{"formula": "caesium zirconium chloride (Cs2ZrCl6)", "sg": "Fm-3m", "xc": "r2SCAN+rVV10", "volume per atom [A^3/atom]": 30, "experiment": "volume = 31.50 Å³/atom (diffraction)"}
{"formula": "MgMo2O5", "sg": "Cmcm", "xc": "r2SCAN+U", "calculated E_g (direct) [eV]": 1.71}
{"formula": "ScNi6As4", "sg": "P-6m2", "xc": "r2SCAN meta-GGA", "incompressibility [GPa]": 160}
{"formula": "cubic BN", "case": "Zn dopant on a B site", "xc": "the study of a defect (r2SCAN, against HSE06's band edges)", "ΔH_f of the defect at E_F = E_VBM + E_g/2 in its most favorable growth limit [eV]": 4.39}
{"formula": "epsilon1-tricopper germanide", "case": "(001) surface plane", "xc": "PET-MAD", "adsorption energy of intact H2O from a machine-learned potential, with geometries optimized by the same potential [eV]": -0.34}
{"formula": "Zn17CoW18N36", "sg": "P-3m1", "xc": "r2SCAN meta-GGA", "calculated density [g cm⁻³]": 11.70, "E_compound − E_competing phases [meV atom⁻¹]": 52, "crystal binding energy relative to isolated atoms [eV per atom]": 5.20}
{"formula": "InAl4Sb5", "sg": "I-4", "xc": "r2SCAN meta-GGA", "formation energy per atom [eV per atom]": -0.3}
{"formula": "Fe3Al", "sg": "Fm-3m", "case": "(331) surface", "xc": "r2SCAN meta-GGA", "surface energy σ [J/m^2]": 2.3}
{"formula": "gallium(III) antimonide (GaSb)", "xc": "r2SCAN meta-GGA", "calculated density [g cm⁻³]": 5.51, "E_compound − E_competing phases [meV atom⁻¹]": -232, "crystal binding energy relative to isolated atoms [eV per atom]": 2.92, "experiment": "density = 5.6137 g/cm³ (single crystal, 298 K), cohesive energy = 139 kcal/mol (four-coordinate structure)"}
{"formula": "chalcopyrite lithium gallium diselenide", "xc": "r2SCAN+rVV10", "calculated density [g cm⁻³]": 4.24, "E_compound − E_competing phases [meV atom⁻¹]": -75, "crystal binding energy relative to isolated atoms [eV per atom]": 3.56, "experiment": "LiGaSe2 (Pna21): density = 4.24 g/cm³ (single crystal, calculated from X-ray cell)"}
{"formula": "Ta5Mo", "sg": "P4/mmm", "xc": "DFT-LDA", "incompressibility [GPa]": 230}
{"formula": "Ba4TiN4", "sg": "P-1", "xc": "r2SCAN meta-GGA", "net spin moment [μB/atom]": 0.0}
{"formula": "HfZr2Ge2", "sg": "P4/mbm", "xc": "r2SCAN+rVV10", "volume per atom [A^3/atom]": 19}
{"formula": "Y4CuS3", "sg": "Cmmm", "xc": "r2SCAN meta-GGA", "crystal elongation from the Wulff construction": 1, "flatness of the minimum-surface-energy crystal shape": 1.02, "relative area of the most exposed facet family in the Wulff construction [%]": 65, "surface energy weighted by Wulff facet area fractions [J/m^2]": 0.80, "formation energy ΔE_f for a 5 nm crystallite [eV per atom]": -1.585, "equilibrium morphology sphericity": 0.81}
{"formula": "antimony selenide iodide (SbSeI)", "sg": "Pnma", "xc": "r2SCAN+rVV10", "shear modulus [GPa]": 11, "E [GPa]": 28}
{"formula": "LiSi3P3", "sg": "Pbam", "xc": "r2SCAN meta-GGA", "volume per atom [A^3/atom]": 20}
{"formula": "vanadium hemicarbide (V2C)", "sg": "Pbcn", "case": "H_i", "xc": "r2SCAN meta-GGA", "E_bind (single H interstitial) [eV]": 0.55, "excess volume of the cell with one added H atom over the pristine cell [Å^3]": 0.6, "H-induced change in net cell magnetic moment (one atom added) [μB]": 0.00}
{"formula": "EuO(NO3)", "sg": "Aem2", "xc": "r2SCAN+rVV10", "remark": "the magnetic order is undecided", "net spin moment [μB/atom]": 1.0}
{"formula": "ThPd", "sg": "Pnma", "case": "(210) surface plane", "xc": "r2SCAN meta-GGA", "remark": "on (210), next to Th", "r2SCAN activation energy for dissociation of adsorbed H2 [eV]": 0.05, "r2SCAN saddle-point energy for H2 dissociation [eV]": -0.08}
{"formula": "CoAs2O6", "sg": "P-31m", "xc": "HSE06 hybrid DFT", "formation energy per atom [eV per atom]": -1.3}
{"formula": "KInTe2", "sg": "I4/mcm", "case": "Va_In^{0}, In-rich regime", "xc": "r2SCAN+rVV10", "E_f [eV]": 3.4}
{"formula": "orthorhombic perovskite calcium hafnium oxide", "xc": "r2SCAN meta-GGA", "crystal elongation from the Wulff construction": 1.04, "flatness of the minimum-surface-energy crystal shape": 1.01, "relative area of the most exposed facet family in the Wulff construction [%]": 41, "surface energy weighted by Wulff facet area fractions [J/m^2]": 1.45, "formation energy ΔE_f for a 5 nm crystallite [eV per atom]": -3.507, "equilibrium morphology sphericity": 0.94}
{"formula": "Ti2CN", "sg": "P4/mmm", "case": "(110) surface plane", "xc": "DFT (PBEsol)", "surface energy σ [J/m^2]": 1.6}
{"formula": "Hf2N", "sg": "P42/mnm", "case": "(211) surface", "xc": "DFT (PBEsol)", "work function [eV]": 3.4}
{"formula": "CdSnBr4", "sg": "C2/m", "case": "(51-1) surface plane", "xc": "r2SCAN+rVV10", "remark": "perhaps lowered by a distortion", "surface energy σ [J/m^2]": 0.2}
{"formula": "TbNiGe", "sg": "Pnma", "xc": "r2SCAN meta-GGA", "volume per atom [A^3/atom]": 18}
{"formula": "Sc2HfS4", "sg": "C2/m", "xc": "r2SCAN+rVV10", "calculated energy band gap [eV]": 0.0}
{"formula": "Cu5Au3", "sg": "Cmmm", "case": "(110) surface plane", "xc": "RPBE", "surface energy σ [J/m^2]": 0.9}
{"formula": "Co2Pt3", "sg": "I4/mmm", "xc": "r2SCAN meta-GGA", "highest magnetic moment on any atom [μB]": 2.24, "saturation magnetisation μ_0M_s [T]": 0.89, "magnitude of the spin polarisation P at the Fermi energy [%]": 53, "energy advantage of parallel spin alignment over the best alternative arrangement [meV per magnetic atom]": 15}
{"formula": "CsHg2Bi", "sg": "Pnma", "xc": "r2SCAN meta-GGA", "formation energy per atom [eV per atom]": -0.2}
{"formula": "LiPdPt6", "sg": "Fm-3m", "case": "Va_Pt^{0}", "xc": "r2SCAN with the RPA's correction", "platinum vacancy energy E_vac with the random-phase approximation (RPA) correction [eV]": 1.49}
{"formula": "GeNbSe6", "sg": "P-1", "xc": "r2SCAN+rVV10", "calculated density [g cm⁻³]": 5.67, "E_compound − E_competing phases [meV atom⁻¹]": 96, "crystal binding energy relative to isolated atoms [eV per atom]": 3.80}